First-principles data

optB88-vdW predicts that HfZrS2Te2 (Cm) has a calculated E_g of 0.00 eV.
r2SCAN gives Ni9CuAg2 (C2/m) a calculated E_g of 0.00 eV.
HSE06 predicts that orthorhombic AuPtHf2 (Cmmm) has a calculated E_g of 0.00 eV.
PBE0 predicts that TeSe7O18 (R3) has a calculated E_g of 3.67 eV.
HISS+SOC predicts that tetragonal Mo2TaHf (P4/mmm) has a calculated E_g of 0.00 eV.
HSE06 gives orthorhombic AlZr4Sc (Cmmm) a calculated E_g of 0.00 eV.
PBEsol+DMFT gives Co8N (Fm-3m) (+1.5% shear strain between [001] and [110]) a calculated E_g of 0.00 eV.
HSE06 predicts that monoclinic LiAsF6 (C2/m) has a calculated E_g of 8.16 eV.
HSE06 predicts that monoclinic Ga2Au2Te3Se (C2) (-1.2% (001) biaxial strain) has a calculated E_g of 0.26 eV.
HSE06 gives NbW4 (I4/mmm) a calculated E_g of 0.00 eV.
N12-SX gives rhombohedral TiMn2CdO6 (R3) a calculated E_g of 2.07 eV.
HSE06 predicts that orthorhombic SrS2 (Immm) has a calculated E_g of 1.74 eV. Experiment gives SrS2 (C2/c) a band gap of 2.47 eV (nanostructure, diffuse reflectance).